Computed values

Q: What does LDA give for cubic Hf8CN (space group Fm-3m)?
A: The computed bandgap is 0.00 eV.

Task: estimate the vdW-DF-C09 result for kesterite copper cadmium germanium sulfide.
Answer: average volume per atom 19.7 Å³ per atom
In experiments on Cu2CdGeS4 (Pmn21), the volume is 19.85 Å³/atom (diffraction).